Na$_3$CuO$_3$ (space group P4$_2$/mnm, #136), (110) in-plane biaxial strain of +0.75% | B3LYP | calculated band-gap energy: 3.03 eV
Fe5W3 (space group Im-3m) | PET-OMat-S (machine-learned potential) | G$_H$: 56.61 GPa | Hill Young's modulus E$_H$: 156.0 GPa | elastic constant C$_{11}$: 241.1 GPa | elastic constant C$_{12}$: 199.1 GPa | elastic constant C$_{44}$: 107.0 GPa
MgZnO2 (space group Pmn21), +2% biaxial strain in the (001) plane, other dimensions held | PBEsol | electron effective mass m*: 0.26 m₀
Ta2MoN3 (space group P-6) | PBE | mean atomic volume: 11.4 A^3/atom
wurtzite-derived MgGeN$_2$, -2.25% (001) biaxial strain, out-of-plane dimension fixed | PET-OMAD-S (machine-learned potential) | strain energy: 14.79 meV per atom | avg. in-plane stress (+ = tension): -9.393 GPa
Ba$_2$NbTiO$_6$ (space group P4/mmm, #123) | vdW-DF-C09 | near-Fermi-level density of states (DOS, window half-width ≈ 0.2 eV): 0.198 states/eV per atom
chalcopyrite MgGeAs$_2$, lattice parameters set to MgSiAs$_2$ values | WC | harmonic mean of the directional hole effective masses: 0.142 m₀ | G$_H$: 21.99 GPa | Hill Young's modulus E$_H$: 59.85 GPa | elastic constant C$_{11}$: 103.0 GPa | elastic constant C$_{12}$: 57.70 GPa
HfTa$_3$ (space group Cmmm, #65) | LAK | near-Fermi-level density of states (DOS, window half-width ≈ 0.2 eV): 1.326 states/eV per atom
GaTaAs$_2$Br$_2$ (space group Pm, #6), at 1 GPa | PBE+D3(BJ) | mean atomic volume: 22.3 A^3/atom
YSc$_2$In$_2$N$_5$ (space group R3m, #160), uniaxial strain ∥ [11$\bar{2}$0]: +1.5%, transverse dimensions constant | PBEsol | calculated E$_g$^dir: 1.676 eV
FeSe (space group P4/nmm, #129) | LDA (remark: doubtful) | mean atomic volume: 17.0 A^3/atom; vs observed: volume 19.68 Å³/atom (293 K, diffraction)
rock salt ZrN (space group Fm$\bar{3}$m, #225) | PBEsol | K$_0$: 272 GPa; vs observed: bulk modulus 248 GPa
ZrNbCN (space group R3m, #160) | PBE | in-plane ρλ product: 8.281 10⁻¹⁶ Ω m² | out-of-plane (c-axis) ρλ product: 13.54 10⁻¹⁶ Ω m²
Rb$_2$PbCdBr$_6$ (space group P4/mmm, #123) | PBEsol | mean atomic volume: 36.6 A^3/atom
CaCuP (space group P6$_3$/mmc, #194), -1.5% uniaxial deformation along [0001] | PET-OMAD-S (machine-learned potential) (remark: without LO-TO splitting) | maximum zone-center phonon frequency (no LO-TO splitting): 300 cm^-1
In$_2$AlP$_2$As (space group I$\bar{4}$m2, #119) | PBE (remark: without LO-TO splitting) | maximum zone-center phonon frequency (no LO-TO splitting): 387 cm^-1
Zr$_5$Ge$_3$ (space group P6$_3$/mcm, #193), +1% uniaxial deformation along [0001] | PBEsol (remark: doubtful) | strain energy: 1.262 meV per atom
cubic Cs$_3$Sb | PBE | mean atomic volume: 50.7 A^3/atom
HfTiVN3 (space group P-3m1), P-3m1 order with 33% unlike pairs | PET-MAD-S 1.6 (machine-learned potential) | mean atomic volume: 10.0 A^3/atom
B2 AuZn | LDA | mean atomic volume: 14.9 A^3/atom; vs observed: volume 15.48 Å³/atom (diffraction)
AgFeHf2O6 (space group R3) | PET-OMat-S (machine-learned potential) | mean atomic volume: 12.4 A^3/atom
C, 2D sheet | revPBE (remark: without LO-TO splitting) | maximum zone-center phonon frequency (no LO-TO splitting): 1553 cm^-1
NiAuAg$_6$In$_4$ (space group Cm, #8), (010) in-plane biaxial strain of -1% | r2SCAN | mean atomic volume: 18.1 A^3/atom
RbV$_3$P$_5$O$_{19}$ (space group P1, #1) | PBE+U | formation energy per atom: -2.66 eV atom⁻¹